First-principles data

| Formula | Symmetry | Case | Theory | Remark | Result | expt. |
|---|---|---|---|---|---|---|
| DyMn2Si2 | I4/mmm, No. 139 | - | GGA-PBEsol | - | lattice constant a 3.852 Å; lattice constant c 10.14 Å; density 7.252 g/cm³; mean distance to the nearest neighbour 2.461 Å | a = 3.923, c = 10.453 Å (ThCr2Si2 type, powder, X-ray diffraction) |
| Sc2RuPt | P4/mmm, No. 123 | +1% biaxial strain in the (100) plane | HSE06 | - | calculated band gap 0.0 eV | - |
| CdInGaSe2Te2 | C2, No. 5 | at 1 GPa | GGA-PBEsol | - | volume 29 Å³ per atom | - |
| BeCd2ZnTe4 | I-4, No. 82 | - | r²SCAN | - | formation energy -0.5 eV per atom | - |
| KSnP | P3m1, No. 156 | - | PBEsol on HSE06 bands + SOC | - | electron mobility at 300 K (mean over directions) 270.7 cm²/(V s); electron mobility at 300 K (in the basal plane) 313.1 cm²/(V s); electron mobility at 300 K (along c) 185.9 cm²/(V s); hole mobility at 300 K (mean over directions) 41.55 cm²/(V s); hole mobility at 300 K (in the basal plane) 11.10 cm²/(V s); hole mobility at 300 K (along c) 102.5 cm²/(V s) | - |
| ordered Mg1.5Zn0.5IrSi | P3m1, No. 156 | - | GGA-PBEsol | doubtful | resistivity from phonons at 300 K (along c) 281.5 μΩ cm | - |
| Hf3P4 | I-43d, No. 220 | - | MS1 | - | formation energy -1.0 eV per atom | - |
| Mg2Cd4ZnSe7 | R3m, No. 160 | - | PET-MAD-S 1.6+D3(BJ) (machine-learned potential) | - | bulk modulus 52 GPa | - |
| Hg2GeTe4 | I-4 | +2.25% shear strain between [001] and [100] | HSE06 | - | calculated smallest direct gap 0.819 eV; energy relative to the unstrained cell 0.951 meV/atom; shear stress 0.406 GPa | unstrained Hg2GeTe4 (I-4): band gap = 0.4 eV (polycrystal, Goldsmid-Sharp estimate from the measured Seebeck maximum) |
| RbNaZnS2 | C2/c | +1.8% shear strain between [010] and [100] | HSE06 | - | calculated smallest direct gap 3.445 eV | - |
| ScSe | P63/mmc | - | r2SCAN+rVV10 | - | density of states within about 0.4 eV of the Fermi level 0.655 states/eV per atom | - |
| ScZrN2 | P4/mmm, No. 123 | -1% uniaxial strain along [110] | HSE06 | without LO-TO splitting | highest zone-center phonon 546 cm⁻¹ | - |